formula & symmetry & system & functional & result & measured \\
\hline
VCrLiS3 & Fddd, no. 70 & - & r²SCAN & calculated direct gap E_g^dir 0.85 eV & - \\
TaKS3 & P6_3mc, no. 186 & - & HSE & calculated energy band gap 0.62 eV & - \\
Cd5PtBa3 & C2, no. 5 & - & r²SCAN & average volume per atom 30.8 Å^3/atom & - \\
TaOsK2O6 & P4/mmm, no. 123 & - & r²SCAN & E_f -2.19 eV atom⁻¹ & - \\
BiTl2Cs & Fm-3m, no. 225 & - & GGA-PBE & magnetization M 0.00 μB/atom & - \\
HoLuS3 & R3 & - & r²SCAN & calculated density 5.72 g/cc; energy above the convex hull of competing phases 20 meV/atom & - \\
Ag3F & R-3m, no. 166 & no spin & r²SCAN & average volume per atom 15.4 Å^3/atom & - \\
VNaSiO5 & Cc, no. 9 & - & r²SCAN & calculated density 3.38 g/cc; energy above the convex hull of competing phases 62 meV/atom; cohesion energy 5.71 eV atom⁻¹ & - \\
NaV2F6 & Pmn21 & - & r²SCAN+U & maximum local magnetic moment 2.11 μ_B; J_s 0.51 T; energy by which FM order is favored over the best competing order 7.7 meV per magnetic atom & - \\
Y3CI3 & C2/m, no. 12 & - & r²SCAN & E_f -1.16 eV atom⁻¹ & - \\
PbPdLu & P-62m, no. 189 & - & r²SCAN & average volume per atom 21.7 Å^3/atom & - \\
TlCu2VO4 & P-421c & - & GGA-PBEsol & average volume per atom 15.9 Å^3/atom & - \\
LuPaIr2 & Amm2 & - & GGA-PBE & average volume per atom 20.8 Å^3/atom & - \\
OsRbCl6 & R-3, no. 148 & - & r²SCAN+rVV10 & calculated energy band gap 1.24 eV & - \\
PdMnK2Cl6 & P2_1/c, no. 14 & - & r²SCAN+U & magnetization M 0.70 μB/atom & - \\
Re3P & I-42m & - & GGA-PBE & magnetization M 0.00 μB/atom & - \\
MnRbCl3 & Imma, no. 74 & - & r²SCAN+U & average volume per atom 33.7 Å^3/atom & - \\
V4Se9Br4 & P4/nmm, no. 129 & - & r²SCAN+rVV10 & average volume per atom 27.0 Å^3/atom & - \\
CrFeLi2O4 & R-3m, no. 166 & - & r²SCAN+U & magnetization M 0.00 μB/atom & - \\
Ag5La2Ca3 & R-3m, no. 166 & - & r²SCAN & calculated density 5.96 g/cc; energy above the convex hull of competing phases 8 meV/atom; cohesion energy 3.14 eV atom⁻¹; density of states at the Fermi energy 0.68 per eV per atom & - \\
CrF4 & R-3 & - & r²SCAN & average volume per atom 12.7 Å^3/atom & CrF4 (C2/c): volume 12.42 Å³/atom (diffraction) \\
SbTeI & P63mc & - & r²SCAN+rVV10 & average volume per atom 36.4 Å^3/atom & SbTeI (C2/m): volume 34.63 Å³/atom (diffraction) \\
InMnAs & P4/nmm, no. 129 & transition: Néel & PBE disordered spins, mean field & mean-field Néel temperature T_N from disordered spin configurations 1026 K & - \\
AcGe & Cmcm, no. 63 & - & r²SCAN & calculated density 8.16 g/cc; energy above the convex hull of competing phases 19 meV/atom; cohesion energy 4.52 eV atom⁻¹; density of states at the Fermi energy 0.51 per eV per atom & - \\
τ-AlMn & P4/mmm, no. 123 & - & r²SCAN with spin-orbit coupling in second variation & orbital magnetic moment of the most magnetic atom (r2SCAN) 0.007 μ_B & - \\
CrCsTe & P4/nmm, no. 129 & - & r²SCAN+rVV10 & calculated energy band gap 0.62 eV & - \\
Rh5Te & P4/nmm, no. 129 & - & GGA-PBE & calculated energy band gap 0.00 eV & - \\
Pa2C2Te & P-3m1, no. 164 & - & r²SCAN & calculated density 9.95 g/cc; energy above the convex hull of competing phases -125 meV/atom; cohesion energy 6.84 eV atom⁻¹ & - \\
Lu2HfO4S & Cmc21 & - & r²SCAN with spin-orbit coupling & r²SCAN spin-splitting energy ΔE at the VBM 2 meV; α_R (VBM, r2SCAN) 0.09 eV Å; proportion of spin along one axis at the top of the valence band (r2SCAN meta-GGA) 94 %; overall uniaxial spin fraction at the valence band maximum in r²SCAN 93 %; r²SCAN spin-splitting energy ΔE at the CBM 0.000 meV & - \\
VAgO3 & I4_1md, no. 109 & - & r²SCAN+rVV10 & average volume per atom 12.3 Å^3/atom & VAgO3 (C2/c): volume 14.08 Å³/atom (diffraction) \\
AcLuS3 & Cmcm, no. 63 & - & r²SCAN+rVV10 & average volume per atom 24.5 Å^3/atom & - \\
TaLuO4 & P2_1/c, no. 14 & - & G0W0 from r²SCAN & minimum over k of E_c(k) − E_v(k) in r2SCAN-based G0W0 5.67 eV; difference between the direct and fundamental band gaps (G0W0 from r2SCAN) 0.00 eV & - \\